First-principles data

[PBE] Ti2SiGe in C2/m, -1.2% biaxial strain in the (001) plane (remark: without LO-TO splitting): highest optical phonon frequency at Γ = 362 cm-1
[MACE-MPA-0 (machine-learned potential)] CdIn4As4Se in R3m (remark: without LO-TO splitting): highest optical phonon frequency at Γ = 217 cm-1
[PET-OMat-S (machine-learned potential)] V2ReRu in Fm-3m (remark: without LO-TO splitting): highest optical phonon frequency at Γ = 243 cm-1
[PBEsol] fluorite-type CoSi2, uniaxial strain ε = -3% along [111] (remark: without LO-TO splitting): highest optical phonon frequency at Γ = 368 cm-1
[LDA] TiO2, sheet (remark: without LO-TO splitting): highest optical phonon frequency at Γ = 646 cm-1
[MACE-MPA-0 (machine-learned potential)] epsilon-In2S3 (remark: without LO-TO splitting): highest optical phonon frequency at Γ = 311 cm-1; vs experimental value: In2S3 (tetragonal defect spinel, I41/amd): highest zone-centre phonon 367 cm⁻¹ (Raman scattering)
[PBEsol] In3PAs2 in Pmm2 (remark: without LO-TO splitting): highest optical phonon frequency at Γ = 315 cm-1
[Stillinger-Weber (force field)] MoSeTe, nanosheet, +1% equibiaxial in-plane strain (remark: without LO-TO splitting): highest optical phonon frequency at Γ = 379 cm-1
[MACE-MPA-0 (machine-learned potential)] TiAg in Pm-3m, fixed LuAg cell (remark: without LO-TO splitting): highest optical phonon frequency at Γ = 95 cm-1
[PET-OMAD-S (machine-learned potential)] AlSn in P-6m2, -4.5% axial strain along [0001] at fixed cross-section (remark: without LO-TO splitting): highest optical phonon frequency at Γ = 247 cm-1
[SevenNet-l3i5 (machine-learned potential)] Li2Pd3SO8 in R-3m (remark: without LO-TO splitting): highest optical phonon frequency at Γ = 644 cm-1
[CHGNet 0.3.0+D3(BJ) (machine-learned potential)] 1T-HfSe2, ε_biax = +3% in the (0001) plane, all other strains zero (remark: without LO-TO splitting): highest optical phonon frequency at Γ = 184 cm-1
[PET-OMat-S+D3(BJ) (machine-learned potential)] HfPtSi in Pnma, +1.5% biaxial strain in the (001) plane (remark: without LO-TO splitting): highest optical phonon frequency at Γ = 384 cm-1
[PBEsol] LiNa2CuSe2 in P-6m2, ε_biax = +1% in the (0001) plane, all other strains zero (remark: without LO-TO splitting): highest optical phonon frequency at Γ = 444 cm-1
[LDA] InPbS in R-3m (remark: without LO-TO splitting): highest optical phonon frequency at Γ = 301 cm-1
[MACE-MPA-0 (machine-learned potential)] MoReS4, sheet, -0.5% uniaxial strain along a shortest lattice vector (remark: without LO-TO splitting): highest optical phonon frequency at Γ = 439 cm-1
[GFN1-xTB (tight binding)] Sn4PbSi3 in Pmm2 (remark: without LO-TO splitting): highest optical phonon frequency at Γ = 401 cm-1
[PBE+D3(BJ)] Sc2Se2Te in R3m, -1.5% biaxial strain in the (0001) plane, other dimensions held (remark: without LO-TO splitting): highest optical phonon frequency at Γ = 281 cm-1
[PBE] α-CsCl in Pm-3m (remark: without LO-TO splitting): highest optical phonon frequency at Γ = 74 cm-1; vs experimental value: CsCl (Pm-3m): highest zone-centre phonon 101 cm⁻¹ (film, far-infrared transmission)
[PBEsol] Zn2SeTe in R3m (remark: without LO-TO splitting): highest optical phonon frequency at Γ = 212 cm-1
[RPBE] TlAlPAs in P3m1, on the lattice of InAlPAs (remark: without LO-TO splitting): highest optical phonon frequency at Γ = 363 cm-1
[MACE-MPA-0 (machine-learned potential)] cubic CsPbF3 in Pm-3m, +1.5% biaxial strain in the (001) plane, other dimensions held (remark: without LO-TO splitting): highest optical phonon frequency at Γ = 125 cm-1
[MACE-MPA-0 (machine-learned potential)] KLiO8I2 in R-3m (remark: without LO-TO splitting): highest optical phonon frequency at Γ = 852 cm-1
[PBEsol] InAlN2 in I-42d, +3.6% biaxial strain in the (001) plane (remark: without LO-TO splitting): highest optical phonon frequency at Γ = 667 cm-1
[PBEsol] SrSnCO in P3m1 (remark: without LO-TO splitting): highest optical phonon frequency at Γ = 517 cm-1
[LDA] HfSiC2 in P-4m2 (remark: without LO-TO splitting): highest optical phonon frequency at Γ = 759 cm-1
[MACE-MPA-0 (machine-learned potential)] LiIn2Sn in Fm-3m (remark: without LO-TO splitting): highest optical phonon frequency at Γ = 163 cm-1
[optB88-vdW] 2H-WSe2 in P63/mmc (remark: without LO-TO splitting): highest optical phonon frequency at Γ = 295 cm-1; vs experimental value: highest zone-centre phonon 310 cm⁻¹ (resonant Raman scattering)
[PBEsol] BaCdAsF in P4/nmm (remark: without LO-TO splitting): highest optical phonon frequency at Γ = 250 cm-1
[MACE-MPA-0 (machine-learned potential)] Zr2Ta3C2N3 in I4mm (remark: without LO-TO splitting): highest optical phonon frequency at Γ = 545 cm-1
[PBEsol] YAlN2 in I41/amd, fixed YScN2 cell (remark: without LO-TO splitting): highest optical phonon frequency at Γ = 490 cm-1
[PBE] wurtzite CdSe, uniaxial strain ε = -1% along [0001] (remark: without LO-TO splitting): highest optical phonon frequency at Γ = 176 cm-1